Simulation summary

Q: What does PBE+D3 give for a sheet of Mg2Sb2SeS5 (remark: doubtful: it includes the strain energy of another functional's geometry)?
A: The E_mix (reference: MgSbSe3 and MgSbS3 sheets of the same type) is 0.688 meV atom⁻¹.

Q: What does DFT-PBEsol give for 1T-TiSSe?
A: The computed bandgap is 0.00 eV.

Q: What does DFT-PBE give for a neutral B vacancy (next to 6 B) in B6P (space group R-3m) (28-atom cell, P-rich)?
A: The formation enthalpy is 4.53 eV.

Task: estimate the PBE0 result for ordered Mg0.75Zn0.25O (space group Pm-3m) (remark: doubtful: it includes the strain energy of another functional's geometry).
Answer: mixing energy relative to MgO and ZnO in the Fm-3m structure -3.045 meV atom⁻¹

Q: What does DFT-PBEsol give for a neutral F interstitial in PbHCl (space group P63/mmc) (24-atom cell)?
A: The D(E) averaged from about 0.4 eV below to about 0.4 eV above EF is 0.125 states/eV per atom.

Q: What does DFT-PBEsol give for a Zr atom occupying a Lu lattice site (Zr(Lu)) in B1 lutetium monoselenide (1 in 16)?
A: The D(E) averaged from about 0.4 eV below to about 0.4 eV above EF is 0.516 states/eV per atom.

Task: estimate the Stillinger-Weber (force field) result for ordered ZnSe0.6Te0.4 (space group Imm2).
Answer: volume 25.0 Å³/atom

Task: estimate the LAK result for the neutral S vacancy (V(S)) (next to 2 Bi and 1 Sb) in a sheet of BiSb3S3Te3 (20-atom cell) (remark: doubtful).
Answer: ionization energy 4.96 eV

Task: estimate the PET-MAD-S 1.6 (machine-learned potential) result for RbBa3 (space group P6_3/mmc).
Answer: volume 70.4 Å³/atom

Q: What does rSCAN give for a (010)-oriented Se2SiO6 surface (space group P2_1/c) (6.5 Å film)?
A: The ionization energy is 7.36 eV.

Task: estimate the DFT-PBEsol result for a (10-10) film of GaAs (about 10 Å thick, with N for the outermost As) (remark: doubtful: the gap is so narrow that the bands may be crossed or inverted).
Answer: computed lowest direct band-gap energy E_dir 0.119 eV

Task: estimate the DFT-PBEsol result for a 2D slab of antimony monophosphide (SbP) (under +4.5% of biaxial strain in its plane) (remark: doubtful).
Answer: CBM depth below vacuum 4.28 eV

Q: What does DFT-PBE give for RuZnB4 (space group Pmm2)?
A: The lattice constant a is 2.847 Å, the b is 4.772 Å and the c is 4.071 Å.

Task: estimate the DFT-r2SCAN result for a (100)-oriented TiSnO4 surface (space group I-4m2) (3.8 Å film).
Answer: ionization energy 8.05 eV

Q: What does DFT-r2SCAN give for a (11-20)-oriented Li2Si surface (space group R-3m) (4.3 Å film)?
A: The D(E) averaged from about 0.2 eV below to about 0.2 eV above EF is 0.257 states/eV per atom.

Q: What does PBE+D3(BJ) give for a 2D slab of tantalum(IV) selenide (TaSe2) (space group P6_3/mmc) (2 layers)?
A: The E_vac − EF is 5.40 eV.
When TaSe2 (P63/mmc) is measured, the work function is 5.5 eV (film, 4 layers, in-situ ultraviolet photoemission).

Q: What does DFT (LDA) give for a sheet of Al2TeS?
A: The CBM effective mass is 0.45 m0.

Q: What does PBEsol+D3(BJ) give for a neutral Se-on-Bi antisite (Se(Bi)) in bismuth oxyselenide (Bi2O2Se) (space group I4/mmm) (25-atom cell) (remark: doubtful)?
A: The total spin moment ms of the cell is 0.499 Bohr magnetons and the maximum atom-resolved spin moment is 0.111 Bohr magnetons.

Task: estimate the DFT-PBEsol result for Cd4Se2STe (space group Pm).
Answer: volume 28.5 Å³/atom

Q: What does DFT-PBE give for a (100)-oriented HfWNi4 surface (space group C2/m) (15.6 Å film)?
A: The D(E) averaged from about 0.2 eV below to about 0.2 eV above EF is 0.625 states/eV per atom.

Task: estimate the DFT-PBEsol result for NiCuAl3 (space group P-3m1).
Answer: D(E) averaged from about 0.4 eV below to about 0.4 eV above EF 0.200 states/eV per atom

Q: What does DFT-r2SCAN give for the (100) surface of GaAl2As3 (space group I-4m2) (6.0 Å film) (remark: doubtful: it includes the strain energy of another functional's geometry)?
A: The E_surf is 0.87 J/m2.

Q: What does DFT-PBEsol give for ordered Ag3In0.5Ga0.5 (space group P4/mmm)?
A: The D(E) averaged from about 0.4 eV below to about 0.4 eV above EF is 0.300 states/eV per atom.

Task: estimate the rev-vdW-DF2 result for Cl substituting for S (next to 4 Mo) in Mo6SbS8 (space group R-3) (6.25% Cl) (remark: doubtful).
Answer: D(E) averaged from about 0.4 eV below to about 0.4 eV above EF 0.342 states/eV per atom

Task: estimate the DFT-PBE result for In3Al2As2Sb3 (space group Imm2).
Answer: Debye temperature from elastic constants 237.5 K

Q: What does DFT (LDA) give for a 2D slab of alpha-anhydrous magnesium chloride (space group R-3m) (4 layers)?
A: The ionization energy is 8.48 eV.

Task: estimate the PET-OMat-S (machine-learned potential) result for ZrTiS2 (space group P4mm) (remark: without LO-TO splitting).
Answer: highest phonon wavenumber at q = 0 (without LO–TO splitting) 336 cm-1

Task: estimate the DFT-PBE result for wurtzite ZnO (space group P63mc).
Answer: lattice constant a 3.281 Å, c 5.294 Å, ρ 5.477 g/cm3, average nearest-neighbor distance 1.999 Å and shortest interatomic contact 1.999 Å
When ZnO (P63mc) is measured, a = 3.249, c = 5.204 Å (wurtzite) and the density is 5.6 g/cm³ (zincite, synthetic).

Task: estimate the HSE06@PBE result for a (11-20)-oriented LaAgO2 surface (space group R-3m) (3.8 Å film).
Answer: CBM depth below vacuum 1.56 eV

Q: What does DFT-PBE give for a (110)-oriented CsRbPtCl6 surface (space group F-43m) (11.0 Å film)?
A: The CBM depth below vacuum is 4.85 eV.

Task: estimate the MEAM (force field) result for MnFeNi2 (space group I-4m2).
Answer: lowest q = 0 optical phonon frequency ν_opt (minus sign if imaginary) 183.5 cm-1

Task: estimate the DFT-PBE result for a (0001)-oriented film of aluminum(III) oxide (Al2O3) (about 11 Å thick, with In for the outermost Al).
Answer: CBM depth below vacuum 2.44 eV